Calculated properties

DD-r2SCANH gives Sn$_{2}$HfSiO$_{8}$ (C2/m) a calculated band gap of 5.5 eV.
N12 gives Na$_{2}$AgAuTe$_{2}$ (P$\bar{6}$m2) a bulk modulus of 32 GPa.
EAM (force field) gives Mo$_{3}$Ag (P2/m) (remark: without LO-TO splitting) a top optical phonon of 256 cm⁻¹.
r2SCAN meta-GGA predicts that ScCo (Pm$\bar{3}$m) has a volume of 15 Å³ per atom. As measured, it has a volume of 15.55 Å³/atom (diffraction).
rSCAN gives LiPd$_{2}$H (Fd$\bar{3}$m) (remark: doubtful: it includes the strain energy of another functional's geometry) an energy of formation of -0.1 eV per atom.
LDA (VWN) predicts that FeIr$_{3}$ (P4/mmm) has a calculated band gap of 0.0 eV.
DFT (PBEsol) gives NbRu$_{2}$Pt (P4/mmm) a volume of 15 Å³ per atom.
rVV10 gives W$_{4}$SeS$_{3}$Te$_{4}$ (Pm) a volume of 23 Å³ per atom.
PET-OMat-S (machine-learned potential) gives HfCdGa$_{2}$ (P4/mmm) (remark: without LO-TO splitting) a top optical phonon of 184 cm⁻¹.
DFT (PBEsol) gives NbNiCo$_{4}$ (F$\bar{4}$3m) (constrained to the NbRhCo$_{4}$ lattice) a mean distance to the nearest neighbour of 2.457 Å and a mean distance from the Ni site to its 16 nearest neighbours of 2.764 Å.
r2SCAN+D3(BJ) gives TiSTe (P$\bar{6}$m2) (at p = 3 GPa) a net moment of 0.0 μB per atom.
HSEsol gives half-Heusler TiPtGe (F-43m) a calculated band gap of 1.6 eV.